magnesium tin nitride (I-42d, #122) was studied in r2SCAN meta-GGA, where its atomic volume equals 13.9 Å3/atom.
Within GGA-PBE, VMnP (P4/nmm) (+3% biaxial strain in the (110) plane) (remark: doubtful) is found to have an atomic volume of 12.7 Å3/atom.
Within GGA-PBE, indium(III) antimonide (under 4 GPa) is found to have an atomic volume of 33.5 Å3/atom. Experiment gives InSb (F-43m) at ambient pressure a volume of 33.85 Å³/atom (diffraction).
Within GFN1-xTB (tight binding), Al2PAs (P3m1, #156) ((0001) in-plane biaxial strain of +1.2%) is found to have an atomic volume of 21.8 Å3/atom.
Within GGA-PBE, Ga4PAs3 (Amm2, #38) (+2.4% uniaxial deformation along [100]) is found to have an atomic volume of 23.3 Å3/atom.
Within Stillinger-Weber (force field), Cd6S5Se (Cm, #8) is found to have an atomic volume of 25.3 Å3/atom.
Zr2SSe3 (P3m1, #156) was studied in MACE-MPA-0+D3(BJ) (machine-learned potential), where its atomic volume equals 24.0 Å3/atom.
Within PET-OMat-S (machine-learned potential), rock-salt cadmium telluride is found to have an atomic volume of 28.9 Å3/atom. When CdTe (F-43m) is measured, the volume is 34.01 Å³/atom (diffraction).
orthorhombic platinum silicide was studied in MACE-MPA-0 (machine-learned potential), where its atomic volume equals 15.2 Å3/atom. Measurements on it find a volume of 14.79 Å³/atom (diffraction).
Within GGA-PBEsol, Cu2PH (P-6m2, #187) (under 6 GPa) is found to have an atomic volume of 12.8 Å3/atom.
gamma-TiCu (P4/nmm, #129) was studied in GGA-PBEsol, where its atomic volume equals 13.8 Å3/atom. In experiments on TiCu (P4/nmm), the volume is 14.22 Å³/atom (diffraction).
Within optB88-vdW, Li2SrSnS4 (lithium strontium tin sulfide) (I-42m, #121) (under 1 GPa) is found to have an atomic volume of 22.0 Å3/atom. Measurements on Li2SrSnS4 (I-42m) at ambient pressure find a volume of 21.94 Å³/atom (296 K, diffraction).
BaV6O16 (Amm2) was studied in PBE+U, where its atomic volume equals 11.9 Å3/atom.
NbWS4 (P-6m2) was studied in GFN1-xTB (tight binding), where its atomic volume equals 16.8 Å3/atom.
Within GGA-PBEsol, Sn3GeO8 (C2/m, #12) is found to have an atomic volume of 11.5 Å3/atom.
Ba3Ti2ZrO9 (Cmmm) was studied in WC, where its atomic volume equals 13.3 Å3/atom.
Within PET-OMat-S (machine-learned potential), AsGa2AlN4 (P-4m2, #115) (under 3 GPa) is found to have an atomic volume of 12.2 Å3/atom.
Within DFT-LDA, alpha-lead monoxide (P4/nmm, #129) is found to have an atomic volume of 18.8 Å3/atom. Experiment gives it a volume of 19.63 Å³/atom (78 K, diffraction).
Within PBEsol+D3(BJ), CdAlS2Cl (P2/m, #10) (under 3 GPa) is found to have an atomic volume of 20.3 Å3/atom.
Te2O3Se3 (Cmm2, #35) (under 4 GPa) was studied in GGA-PBEsol, where its atomic volume equals 20.6 Å3/atom.
silicon dioxide (P212121, #19) was studied in GGA-PBEsol, where its atomic volume equals 14.9 Å3/atom. Measurements on it find a volume of 15.57 Å³/atom (diffraction).
Within GGA-PBEsol, BaPd2PGe (P4mm) is found to have an atomic volume of 19.7 Å3/atom.
TaSnSe4 (P-3m1) (+3% biaxial strain in the (0001) plane) was studied in PBE+D3(BJ), where its atomic volume equals 24.3 Å3/atom.
Pb6SSe5 (C2/m, #12) (under 1 GPa) was studied in GGA-PBE, where its atomic volume equals 29.0 Å3/atom.